When NaSrPS$_4$ (space group P2$_1$/m, monoclinic) is calculated with r²SCAN+rVV10, the cell volume per atom is 24 Å³ per atom.
When MgCN$_2$ (space group I-42d, tetragonal) is calculated with r2SCAN, the cell volume per atom is 14 Å³ per atom.
When ordered SiSe$_{0.5}$S$_{0.5}$ (space group P2$_1$/m, monoclinic) is calculated with r²SCAN+rVV10, the cell volume per atom is 20 Å³ per atom.
Experimentally, Cr2SiO4 (Fddd) has a volume of 10.89 Å³/atom (diffraction). We ran r²SCAN+U on Cr$_2$SiO$_4$ (space group Fddd, orthorhombic) and found that its cell volume per atom is 11 Å³ per atom.
When TiFe$_6$Al$_6$ (space group Immm, orthorhombic) is calculated with r2SCAN, the cell volume per atom is 13 Å³ per atom.
When BaCaMgP$_2$ (space group Cmc2$_1$, orthorhombic) is calculated with r2SCAN, the cell volume per atom is 27 Å³ per atom.
Experimentally, BeAlSiO4(OH) (P21/c) has a volume of 8.67 Å³/atom (diffraction). When euclase (BeAlSiO$_4$(OH)) is calculated with r2SCAN, the cell volume per atom is 9 Å³ per atom.
We ran r2SCAN on Sn$_5$S$_6$ (space group C2/m, monoclinic) and found that its cell volume per atom is 27 Å³ per atom.